Formula & Symmetry & Case & Theory & Remark & Computed VBM–CBM gap [eV] & measured \\
\hline
tetragonal SnSi₁₁ & P4̄m2, #115 & (001) in-plane biaxial strain of +3%, no out-of-plane cell relaxation & HSE & - & 0.84 & - \\
Sr2ZrTiO6 & P4/mbm & - & r²SCAN & - & 2.56 & - \\
SrC2N2Te2 & C2/c & - & r²SCAN & - & 2.65 & - \\
HfZrO4 & Pmmn & -1.6% biaxial strain in the (001) plane & LDA & - & 4.18 & - \\
hcp Mg & - & ε_biax = +1% in the (0001) plane & GGA-PBE & - & 0.00 & unstrained Mg (P63/mmc): band gap = 0 eV (a metal, no gap) \\
orthorhombic TaTiO₄ & Cmmm, #65 & - & HSE & - & 0.00 & - \\
paraelectric LiNbO3 & R-3c & - & GGA-PBEsol & - & 2.36 & LiNbO3 (R3c): band gap = 4.0 eV (approximate) \\
Be2C & Fm-3m & - & GGA-PBEsol & - & 1.08 & - \\
beta-HGaO2 & Pmn21 & -1% biaxial strain in the (001) plane & HSE06@PBE & - & 5.29 & HGaO2 (α, Pnma): optical gap = 5.27 eV (direct allowed transition, sol-gel dip-coated film on quartz, UV-VIS absorption) \\
orthorhombic TaWO₅ & Amm2, #38 & - & GGA-PBEsol & - & 0.00 & - \\
rhombohedral CaMgGe₂Si₂ & R3m, #160 & uniaxial strain ε = -1.5% along [11̄00] & GGA-PBEsol & - & 0.00 & - \\
rock-salt InP & Fm-3m & - & r²SCAN & - & 0.00 & InP (phase not stated): band gap = 1.35 eV (direct, approximate) \\
orthorhombic SrAl₂TiO₆ & Imm2, #44 & - & GGA-PBE & - & 2.12 & - \\
monoclinic In₂GaAlN₄ & Cm, #8 & uniaxial strain ε = +0.75% along [100] & HSE06@PBE & - & 1.56 & - \\
tetragonal TiMoIr₃Co₃ & P4̄m2, #115 & ε_biax = -1% in the (001) plane & GGA-PBE & - & 0.00 & - \\
rhombohedral Bi₈Te₉ & R3̄m, #166 & - & r2SCAN+rVV10 & - & 0.00 & - \\
monoclinic HfSi₅N₈ & Pm, #6 & at the lattice parameters of GeSi₅N₈ & GGA-PBE & - & 3.16 & - \\
monoclinic GeSi₂ & C2/m, #12 & - & PBE0@PBE & - & 1.66 & - \\
monoclinic CdHgS₂ & Cm, #8 & uniaxial strain ε = +1% along [100] & HSE06@PBE & - & 1.15 & - \\
cubic Na₃SbS₄ & I4̄3m, #217 & uniaxial strain ε = -1% along [111] & HSE06@PBE & - & 2.98 & - \\
trigonal NaInBr₄ & P3m1, #156 & [112̄0] axis strained by -1.5%, remaining dimensions unchanged & HSE & - & 0.51 & - \\
cubic VFeSb & - & at the lattice parameters of NbFeSb & GGA-PBE & - & 0.33 & - \\
Cu2GaAlO4 & P-3m1 & +1% biaxial strain in the (0001) plane & GW (G₀W₀@PBE) & - & 2.36 & unstrained CuAl0.5Ga0.5O2 (alloy, R-3m): band gap = 2.84 eV (optical absorption) \\
orthorhombic GeSi₂N₄ & Imma, #74 & uniaxial strain ε = +2.4% along [100] & GGA-PBEsol & - & 1.72 & - \\
trigonal Co₂AlPb₂ & P3̄m1, #164 & - & LDA & - & 0.00 & - \\
trigonal PbGe₂Te₃ & P3̄m1, #164 & - & GGA-PBEsol & - & 0.52 & - \\
cubic K₂SeBr₆ & Fm3̄m, #225 & - & GGA-PBE & - & 1.61 & - \\
tetragonal BaC₂ & I4/mmm, #139 & - & GGA-PBE & - & 1.63 & - \\
tetragonal TiCo₂Ta & P4/mmm, #123 & - & GGA-PBE & not the ground state & 0.00 & - \\
monoclinic LiBiHf₂O₆ & C2/m, #12 & ε_biax = -0.8% in the (001) plane & HSE06@PBE & - & 4.25 & - \\
hexagonal RbCa₄AsO₃ & P6̄m2, #187 & - & RPBE & - & 1.54 & - \\
monoclinic In₆Se₇ & P2₁/m, #11 & - & rev-vdW-DF2 & - & 0.00 & band gap = 0.73 eV (300 K, microtransmittance) \\